DFT results

hexagonal Ba3SeTe2 in P-6m2 by PBEsol => isotropic shear modulus μ (Hill approximation) 17.18 GPa, Hill-averaged Young's modulus 43.93 GPa, elastic stiffness coefficient c11 50.05 GPa, elastic stiffness coefficient c12 23.56 GPa, elastic stiffness coefficient c13 21.72 GPa
tetragonal FeNiO2 in P4/mmm by MACE-MPA-0 (machine-learned potential) => isotropic shear modulus μ (Hill approximation) 69.64 GPa, Hill-averaged Young's modulus 186.9 GPa, elastic stiffness coefficient c11 291.4 GPa, elastic stiffness coefficient c12 140.3 GPa, elastic stiffness coefficient c13 159.5 GPa, elastic stiffness coefficient c33 275.7 GPa
1T-HfSe2 in P-3m1 by PBE+D3(BJ) => isotropic shear modulus μ (Hill approximation) 27.19 GPa, Hill-averaged Young's modulus 65.46 GPa, elastic stiffness coefficient c11 120.3 GPa, elastic stiffness coefficient c12 23.59 GPa, elastic stiffness coefficient c13 8.96 GPa
monoclinic IrPdGe2 in P21 by PET-OMat-S (machine-learned potential) => isotropic shear modulus μ (Hill approximation) 36.90 GPa, Hill-averaged Young's modulus 102.3 GPa, Poisson's ratio ν_H in the Hill approximation 0.387, speed of sound (longitudinal, polycrystalline) 4.099 km s⁻¹, transverse acoustic velocity v_T in polycrystalline form 1.761 km s⁻¹, Debye temperature Θ_D from the average sound velocity 237.7 K
Sc2S2Se in P-3m1 by PET-OMat-S+D3(BJ) (machine-learned potential) => isotropic shear modulus μ (Hill approximation) 8.77 GPa, Hill-averaged Young's modulus 24.15 GPa, elastic stiffness coefficient c11 60.80 GPa, elastic stiffness coefficient c12 26.52 GPa, elastic stiffness coefficient c13 12.17 GPa, elastic stiffness coefficient c33 71.42 GPa
orthorhombic TiNbS4 in Cmmm by MACE-MPA-0 (machine-learned potential) (remark: doubtful: the cell is unstable against strain in DFT) => isotropic shear modulus μ (Hill approximation) 37.77 GPa, Hill-averaged Young's modulus 97.70 GPa, Poisson's ratio ν_H in the Hill approximation 0.293, speed of sound (longitudinal, polycrystalline) 5.902 km s⁻¹, transverse acoustic velocity v_T in polycrystalline form 3.193 km s⁻¹, Debye temperature Θ_D from the average sound velocity 390.2 K
tetragonal TiCo2PdSi8 in P4/mmm by MACE-MPA-0 (machine-learned potential) => isotropic shear modulus μ (Hill approximation) 49.75 GPa, Hill-averaged Young's modulus 133.7 GPa, elastic stiffness coefficient c11 189.2 GPa, elastic stiffness coefficient c12 93.57 GPa, elastic stiffness coefficient c13 131.5 GPa, elastic stiffness coefficient c33 211.1 GPa
In3Ga2NSb4 in R3m by PET-OMAD-S (machine-learned potential) => isotropic shear modulus μ (Hill approximation) 16.74 GPa, Hill-averaged Young's modulus 45.11 GPa, elastic stiffness coefficient c11 67.69 GPa, elastic stiffness coefficient c12 40.15 GPa, elastic stiffness coefficient c13 32.35 GPa, elastic stiffness coefficient c33 102.9 GPa
La2PtAlGe2 in Imm2 by PET-OMAD-S (machine-learned potential) => isotropic shear modulus μ (Hill approximation) 35.45 GPa, Hill-averaged Young's modulus 92.70 GPa
zinc-blende Si0.5Sn0.5 by CHGNet 0.3.0 (machine-learned potential) => isotropic shear modulus μ (Hill approximation) 12.79 GPa, Hill-averaged Young's modulus 36.36 GPa, energy relative to the P3m1 phase 1.97 meV atom⁻¹, Poisson's ratio ν_H in the Hill approximation 0.422, empirical Vickers hardness estimate 1.931 GPa, speed of sound (longitudinal, polycrystalline) 4.641 km s⁻¹
orthorhombic TeSiO4 in Cmmm by SevenNet-l3i5 (machine-learned potential) => isotropic shear modulus μ (Hill approximation) 93.02 GPa, Hill-averaged Young's modulus 246.5 GPa
cubic LiIrGa2 in Fm-3m by PET-OMat-S (machine-learned potential) => isotropic shear modulus μ (Hill approximation) 36.28 GPa, Hill-averaged Young's modulus 99.16 GPa, elastic stiffness coefficient c11 137.0 GPa, elastic stiffness coefficient c12 117.2 GPa, elastic stiffness coefficient c44 79.50 GPa, Poisson's ratio ν_H in the Hill approximation 0.366
tetragonal RbAgS in P4/nmm by PET-MAD-S 1.6 (machine-learned potential) => isotropic shear modulus μ (Hill approximation) 14.00 GPa, Hill-averaged Young's modulus 36.19 GPa, elastic stiffness coefficient c11 51.18 GPa, elastic stiffness coefficient c12 15.41 GPa, elastic stiffness coefficient c13 21.43 GPa, elastic stiffness coefficient c33 42.51 GPa
cubic CdSc2O4 in Fd-3m by PBEsol => isotropic shear modulus μ (Hill approximation) 57.05 GPa, Hill-averaged Young's modulus 152.3 GPa, elastic stiffness coefficient c11 203.4 GPa, elastic stiffness coefficient c12 128.3 GPa, elastic stiffness coefficient c44 75.49 GPa
Re3Co3Pt2 in P-6m2 by PET-OMat-S (machine-learned potential) => isotropic shear modulus μ (Hill approximation) 115.5 GPa, Hill-averaged Young's modulus 300.7 GPa, elastic stiffness coefficient c11 426.1 GPa, elastic stiffness coefficient c12 196.9 GPa, elastic stiffness coefficient c13 153.1 GPa, elastic stiffness coefficient c33 425.1 GPa
rhombohedral TiWCN in R3m by PET-MAD-S 1.6 (machine-learned potential) => isotropic shear modulus μ (Hill approximation) 137.3 GPa, Hill-averaged Young's modulus 350.6 GPa, elastic stiffness coefficient c11 421.4 GPa, elastic stiffness coefficient c12 155.9 GPa, elastic stiffness coefficient c13 193.8 GPa, elastic stiffness coefficient c33 435.8 GPa
tetragonal ordered Sn0.1Si0.9 in I-4 by PET-OMat-S (machine-learned potential) => isotropic shear modulus μ (Hill approximation) 53.77 GPa, Hill-averaged Young's modulus 131.7 GPa, elastic stiffness coefficient c11 141.9 GPa, elastic stiffness coefficient c12 43.64 GPa, elastic stiffness coefficient c13 53.19 GPa, elastic stiffness coefficient c33 134.5 GPa
orthorhombic HfW2NbC4 in Pmm2 by MACE-MPA-0 (machine-learned potential) => isotropic shear modulus μ (Hill approximation) 120.3 GPa, Hill-averaged Young's modulus 322.3 GPa, Poisson's ratio ν_H in the Hill approximation 0.339, speed of sound (longitudinal, polycrystalline) 6.220 km s⁻¹, transverse acoustic velocity v_T in polycrystalline form 3.070 km s⁻¹, Debye temperature Θ_D from the average sound velocity 459.0 K
moissanite-6H (SiC) by PBE => isotropic shear modulus μ (Hill approximation) 185.7 GPa, Hill-averaged Young's modulus 431.6 GPa, elastic stiffness coefficient c11 483.7 GPa, elastic stiffness coefficient c12 105.3 GPa, elastic stiffness coefficient c13 52.00 GPa; vs expt.: shear modulus 183 GPa (α (mainly 6H), ceramic, pressureless sintered with B, residual graphite, density 3.163 g/cm3, ultrasonic wave speeds), Young's modulus 450 GPa (6H, approximate value), C11 502 GPa (6H, single crystal), C12 92 GPa (6H, 70 to 300 K), C13 52 GPa (6-layer polytype, single crystal, 300 K)
rhombohedral NaAlSSe in R3m by LDA => isotropic shear modulus μ (Hill approximation) 7.23 GPa, Hill-averaged Young's modulus 20.33 GPa, elastic stiffness coefficient c11 58.78 GPa, elastic stiffness coefficient c12 29.65 GPa, elastic stiffness coefficient c13 20.62 GPa
tetragonal K2HfMoO6 in P4/mmm by PET-OMat-S (machine-learned potential) => isotropic shear modulus μ (Hill approximation) 99.09 GPa, Hill-averaged Young's modulus 242.5 GPa, elastic stiffness coefficient c11 351.3 GPa, elastic stiffness coefficient c12 56.26 GPa, elastic stiffness coefficient c13 56.66 GPa, elastic stiffness coefficient c33 282.1 GPa
rhombohedral Ga7P4As3 in R3 by GFN1-xTB (tight binding) => isotropic shear modulus μ (Hill approximation) 31.85 GPa, Hill-averaged Young's modulus 81.89 GPa, elastic stiffness coefficient c11 111.0 GPa, elastic stiffness coefficient c12 43.27 GPa, elastic stiffness coefficient c13 37.09 GPa, elastic stiffness coefficient c33 116.0 GPa
cubic MgLu2In in Fm-3m by MACE-MPA-0 (machine-learned potential) => isotropic shear modulus μ (Hill approximation) 25.73 GPa, Hill-averaged Young's modulus 66.68 GPa, elastic stiffness coefficient c11 67.84 GPa, elastic stiffness coefficient c12 47.75 GPa, elastic stiffness coefficient c44 47.32 GPa, Poisson's ratio ν_H in the Hill approximation 0.296
rhombohedral ordered Hf0.25Zr0.75O2 in R-3m by MACE-MPA-0 (machine-learned potential) => isotropic shear modulus μ (Hill approximation) 86.88 GPa, Hill-averaged Young's modulus 232.0 GPa, elastic stiffness coefficient c11 347.7 GPa, elastic stiffness coefficient c12 148.5 GPa, elastic stiffness coefficient c13 206.6 GPa, elastic stiffness coefficient c33 292.6 GPa